Computed values

We ran r²SCAN+SOC on Sc5Ge3 [P63/mcm] (+1.5% biaxial strain in the (0001) plane) and found that its volume is 20.6 Å³ per atom. When BaPdPt2O6 [Cmmm] is calculated with MACE-MPA-0 (machine-learned potential), the formation energy is -1.08 eV per atom. We ran r²SCAN+D3(BJ) on Ba3GeAlSn2 [Imm2] (-1.5% uniaxial strain along [100]) and found that its volume is 34.1 Å³ per atom. We ran DFT-PBEsol on MnPd2Au [Fm-3m] and found that its theoretical band gap is 0.00 eV. We ran PET-OMat-S (machine-learned potential) on Zn2Pb3S3Se2 [Imm2] (remark: without LO-TO splitting) and found that its highest zone-center phonon is 251 cm⁻¹. When NbMoN2 [P-6m2] is calculated with hybrid DFT (HSE06), the theoretical band gap is 0.00 eV. When NaTlZn2P2 [P-3m1] is calculated with DFT (r2SCAN), the lowest optical phonon at the zone centre (negative if imaginary) is 38.27 cm⁻¹. When Ti4FeAu3 [P4/mmm] is calculated with DFT (r2SCAN), the density of states within about 0.2 eV of the Fermi level is 1.054 states/eV per atom. When Fe2Co3Pd2 [C2/m] is calculated with DFT-PBEsol, the lattice constant a is 8.139 Å, the lattice constant b is 3.634 Å, the lattice constant c is 5.752 Å, the density is 9.892 g/cm³, the mean distance to the nearest neighbour is 2.498 Å and the β of the conventional cell is 98.39 °. We ran HISS on ZrPdSi [Pnma] (+4.5% biaxial strain in the (001) plane, other dimensions held) and found that its energy relative to the unstrained cell is 74.82 meV/atom and its mean in-plane stress, positive in tension is 14.59 GPa. We ran hybrid DFT (HSE06) on CaMnAs [P4/nmm] (at 4.5 GPa) (remark: doubtful) and found that its shear modulus (Hill average) is 52.79 GPa, its Young's modulus (Hill average) is 129.1 GPa, its elastic constant C11 is 146.5 GPa, its elastic constant C12 is 52.62 GPa, its elastic constant C13 is 39.59 GPa and its elastic constant C33 is 143.0 GPa. We ran hybrid DFT (HSE06) on Lu2C [P-3m1] and found that its formation energy is -0.40 eV per atom. When Zn2VSe4 [I-4] is calculated with DFT-PBEsol, the density of states within about 0.2 eV of the Fermi level is 0.406 states/eV per atom, the spin polarisation near the Fermi level is 99.71 % and the largest spin moment on one atom is 1.064 μB. When Sn6S2SeTe3 [Pmmm] (on the lattice of Pb6S2SeTe3) is calculated with DFT (r2SCAN), the theoretical band gap is 0.00 eV. We ran hybrid DFT (HSE06) on Hf5Zn2Al [I4/mmm] (on the lattice of Ti5Zn2Al) and found that its theoretical band gap is 0.00 eV. We ran r²SCAN+SOC on Sc2RuCu [Fm-3m] and found that its volume is 16.5 Å³ per atom. We ran EAM (force field) on Ta5Ag3 [C2/m] (+1.6% biaxial strain in the (010) plane, other dimensions held) and found that its energy relative to the unstrained cell is 9.746 meV/atom and its mean in-plane stress, positive in tension is 5.173 GPa. We ran DFT (r2SCAN) on TaMoAsP [Imm2] (+0.75% uniaxial strain along [100]) and found that its volume is 16.0 Å³ per atom. We ran MACE-MPA-0 (machine-learned potential) on CuScSeTe [R3m] (-3% uniaxial strain along [11-20]) and found that its energy relative to the unstrained cell is 2.614 meV/atom and its uniaxial stress, positive in tension is -0.995 GPa. When C18H16S2 [P21/c] is calculated with r²SCAN+rVV10, the electron effective mass is 2.61 electron masses. We ran DFT (LDA) on TiIr2 [Pnma] and found that its density of states within about 0.4 eV of the Fermi level is 0.661 states/eV per atom. We ran DFT-PBEsol on Nb5W [Cmmm] and found that its density of states within about 0.2 eV of the Fermi level is 1.219 states/eV per atom. As measured, C17H15NO4 (P1) at ambient pressure has a volume of 10.02 Å³/atom (293 K, diffraction). We ran HSE06+D3 on C17H15NO4 [P1] (at 1.5 GPa) and found that its volume is 8.6 Å³ per atom. We ran DFT-PBEsol on BaSr3Sc2O6 [C2] (on the lattice of BaSr3La2O6) and found that its mean distance to the nearest neighbour is 2.232 Å and its mean distance from the Sc site to its 6 nearest neighbours is 2.454 Å. When SrO2 [I4/mmm] (+2% uniaxial strain along [100]) is calculated with r²SCANh, the theoretical band gap is 4.20 eV. When cubic perovskite CaVO3 is calculated with DFT (r2SCAN) (remark: doubtful: the smearing may have much effect on the result), the magnetic moment is 0.20 μB per atom. When BaHSeI [P6_3mc] is calculated with DFT-PBEsol (remark: without LO-TO splitting), the highest zone-center phonon is 2342 cm⁻¹. We ran BEEF-vdW on Ti3NbSi2 [Cmcm] and found that its formation energy is -0.67 eV per atom. We ran DFT (r2SCAN) on Zr2ZnN [Cmcm] and found that its lattice constant a is 3.285 Å, its lattice constant b is 17.11 Å, its lattice constant c is 4.441 Å, its density is 6.965 g/cm³ and its mean distance to the nearest neighbour is 2.331 Å. When In5AlP4As2 [P3m1] is calculated with hybrid DFT (HSE06), the electron effective mass is 0.08 electron masses. We ran DFT-PBEsol on AuInO2 [R-3m] (remark: without LO-TO splitting) and found that its highest zone-center phonon is 626 cm⁻¹. We ran DFT-PBEsol on MgPb3S2SeTe [I4mm] (-0.8% uniaxial strain along [110]) and found that its volume is 27.1 Å³ per atom.